Simulation summary

compound & symmetry & system & theory & remark & result & experimental value \\
\hline
tetragonal KAlTe2 & I4/mcm & - & TPSS & - & calculated smallest direct gap 1.945 eV & - \\
tetragonal Hf2ZrVN4 & P4mm & - & hybrid DFT (HSE06) & not the ground state; doubtful & volume 11.3 Å³/atom & - \\
L12 PtPd3 & - & - & DFT (LDA) & without LO-TO splitting & highest zone-center phonon frequency 232 cm-1 & - \\
inverse perovskite Lu3InN & - & - & DFT (r2SCAN) & - & volume 20.2 Å³/atom & volume 20.39 Å³/atom (diffraction) \\
orthorhombic Fe6Co3Ni & Amm2 & - & DFT (PBEsol) & - & net magnetic moment 2.07 μB/atom & - \\
tetragonal LaPt2Al2 & P4/mmm & - & DFT (PBEsol) & - & resistivity times mean free path, ρλ (in the basal plane) 7.619 10⁻¹⁶ Ω m²; resistivity times mean free path, ρλ (along c) 21.46 10⁻¹⁶ Ω m²; Poisson's ratio (Hill average) 0.356; longitudinal speed of sound in a polycrystal 4.294 km/s; transverse speed of sound in a polycrystal 2.033 km/s; elastic Debye temperature 253.4 K & - \\
ScPt2Pb & Fm-3m & - & hybrid DFT (HSE06) & - & formation energy -0.83 eV/atom & - \\
trigonal Ga2NP & P3m1 & +2.4% biaxial strain in the (10-10) plane, other dimensions held & DFT (PBEsol) & - & mean distance to the nearest neighbour 2.087 Å; shortest distance from Ga to its first shell of neighbours 1.982 Å; longest distance from Ga to its first shell of neighbours 2.417 Å & - \\
Cd3ZnTe3S & Pmm2 & - & DFT (r2SCAN) & - & volume 30.7 Å³/atom & - \\
cubic TaRhGe & F-43m & - & QSGW & - & calculated band gap 1.62 eV & - \\
monoclinic CH4 & C2/c & at 8 GPa & DD-r2SCANH & - & calculated band gap 12.19 eV & - \\
trigonal MoTa3Nb2C3 & P3m1 & - & OFR2 & - & volume 13.6 Å³/atom & - \\